{"compound": "monoclinic Cu2Co (110) surface", "space_group": "No. 12", "system": "4.7 Å film", "method": "DFT (PBEsol)", "electron work function [eV]": 4.36}
{"compound": "monoclinic ordered GaAs0.5P0.5 (010) surface", "space_group": "No. 8", "system": "11.7 Å film", "method": "r2SCAN meta-GGA", "ionisation energy [eV]": 5.42}
{"compound": "tetragonal Ni2FeMn (100) surface", "space_group": "No. 119", "system": "3.5 Å film", "method": "MACE-MPA-0 (machine-learned potential)", "remark": "not the ground state", "surface energy per unit area [J m-2]": 1.94}
{"compound": "wurtzite InSb (11-20) surface", "system": "4.7 Å film", "method": "DFT (PBE)", "ionisation energy [eV]": 4.99, "lab value": "InSb (F-43m): ionisation energy 4.8 eV (photoemission threshold)"}
{"compound": "In2Ga2AlAs5", "space_group": "Imm2", "method": "PET-OMAD-S (machine-learned potential)", "bulk modulus B [GPa]": 60}
{"compound": "tetragonal PbSn3In4", "space_group": "No. 121", "system": "Bi replacing Pb, 1 in 4", "method": "DFT (PBEsol)", "substitutional energy [eV]": -0.21}
{"compound": "rhombohedral ordered Ga1.5Al0.5O3", "space_group": "No. 146", "system": "Sn replacing Ga (site 1 of 3), 1 in 12", "method": "r2SCAN meta-GGA", "lattice parameter a [angstrom]": 4.987, "lattice parameter c [angstrom]": 13.40, "⟨d⟩ from the doped site to its 6 NNs [angstrom]": 2.131, "change in cell volume per atom [%]": 2.963}
{"compound": "ZrGa2-type Al2Ti (010) surface", "system": "18.2 Å film", "method": "DFT (PBE)", "⟨dNN⟩ [angstrom]": 2.730, "distance between the top and bottom atomic planes of the slab [angstrom]": 16.41, "shortest interatomic distance [angstrom]": 2.684}
{"compound": "tetragonal ScYN2 (110) surface", "space_group": "No. 123", "system": "16.5 Å film", "method": "DFT (PBE)", "remark": "doubtful: the gap is so narrow that the bands may be crossed or inverted", "calculated energy band gap [eV]": 0.07}
{"compound": "hexagonal WNbS2Te2", "space_group": "No. 187", "system": "neutral interstitial Te, 24-atom cell, from the pure elements", "method": "rev-vdW-DF2", "formation energy [eV]": 3.60}
{"compound": "cubic BiCuCe", "space_group": "No. 216", "method": "DFT (PBE)", "average volume per atom [Å3/atom]": 25.7}
{"compound": "hexagonal La2Be3As4", "space_group": "No. 187", "method": "PET-MAD-S 1.6 (machine-learned potential)", "GH [GPa]": 28.48, "E_VRH [GPa]": 74.30, "C11 [GPa]": 119.1, "C12 [GPa]": 50.39, "C13 [GPa]": 27.46, "C33 [GPa]": 122.2}
{"compound": "Hf3SeS5", "space_group": "P31m", "method": "PET-OMat-S+D3(BJ) (machine-learned potential)", "average volume per atom [Å3/atom]": 22.1}
{"compound": "cubic IrO2", "space_group": "No. 205", "system": "Al replacing Ir, 25% Al", "method": "DFT (PBEsol)", "N(E) within ~0.4 eV of EF [states/eV per atom]": 0.545}
{"compound": "monoclinic Hf2Al4C5", "space_group": "No. 12", "system": "Mo replacing Hf, 1 in 6", "method": "DFT (PBE)", "substitutional energy [eV]": 2.29}
{"compound": "alpha-PbO", "method": "LDA (VWN)", "calculated minimum vertical band gap [eV]": 2.135, "lab value": "smallest direct gap 2.84 eV (300 K, optical absorption)"}
{"compound": "sanmartinite (WZnO4)", "system": "(001) surface plane, 10.0 Å film", "method": "LAK", "remark": "doubtful: it includes the strain energy of another functional's geometry", "surface energy per unit area [J m-2]": 1.03}
{"compound": "alpha-cristobalite SiO2", "space_group": "P41212", "system": "(100) surface, 7.6 Å film", "method": "r2SCAN meta-GGA", "electron affinity χ [eV]": 1.79, "lab value": "SiO2 (phase not stated): electron affinity 0.9 eV"}
{"compound": "monoclinic GaIn5Sb6", "space_group": "No. 8", "method": "r2SCAN meta-GGA", "average volume per atom [Å3/atom]": 34.2}
{"compound": "monoclinic ordered Hf0.5Zr0.5Si", "space_group": "No. 11", "method": "DFT (PBE)", "N(E) within ~0.2 eV of EF [states/eV per atom]": 0.242}
{"compound": "trigonal Al2NP", "space_group": "No. 156", "method": "DFT (PBEsol)", "average volume per atom [Å3/atom]": 14.9}
{"compound": "orthorhombic ordered W0.5Mo0.5 (010) surface", "space_group": "No. 65", "system": "13.5 Å film", "method": "r2SCAN meta-GGA", "surface energy per unit area [J m-2]": 3.27}
{"compound": "tetragonal ordered Hf0.5Zr0.5GeO4", "space_group": "No. 89", "method": "r2SCAN+rVV10", "remark": "doubtful", "average electron effective mass [m0]": 1.50}
{"compound": "Bi5SbSe9", "system": "free-standing 2D crystal", "method": "DFT (PBEsol)", "ionisation energy [eV]": 5.72}